DFT results

Be3N2 (No. 51), no spin
functional: DFT (r2SCAN)
average volume per atom: 6.7 Å³/atom
measured: Be3N2 (Ia-3): volume 6.75 Å³/atom (diffraction)

TiPdPt2 (221) (No. 123)
functional: DFT (r2SCAN)
vacuum work function: 4.71 eV

MnW18S35 (No. 156)
functional: r2SCAN+rVV10
K_0: 63 GPa

Ba12HgPt5O18 (P-1)
functional: hybrid DFT (HSE06)
remark: with spin-orbit coupling
energy relative to competing phases: 22 meV atom⁻¹